DFT results

PET-OMat-S+D3(BJ) (machine-learned potential) predicts that Cd2Hg2SeSTe2 [#25] has a V/N of 31.0 Å^3/atom.
PET-OMat-S (machine-learned potential) gives ordered NiGe0.25Si0.75 [#6] (under biaxial strain of +2% in the (001) plane) a V/N of 12.7 Å^3/atom.
GFN1-xTB (tight binding) predicts that 4H-Ge [#194] has a V/N of 24.4 Å^3/atom. Experimentally, Ge (Fd-3m) has a volume of 22.63 Å³/atom (298 K, diffraction).
BLYP gives NbScO4 [#115] a V/N of 11.2 Å^3/atom.
PBE+U gives Cs4K2Co2O5 [C2/m] a V/N of 23.9 Å^3/atom.
PET-OMAD-S (machine-learned potential) predicts that Al3In3PAs5 [#156] (under biaxial strain of -3% in the (0001) plane) has a V/N of 24.0 Å^3/atom.
DFT-r2SCAN gives CrMoW2C4 [#25] (Pmm2-ordered, unlike-pair fraction 67%) a V/N of 10.0 Å^3/atom.
RPBE gives BiCa2ScO6 [#123] a V/N of 14.8 Å^3/atom.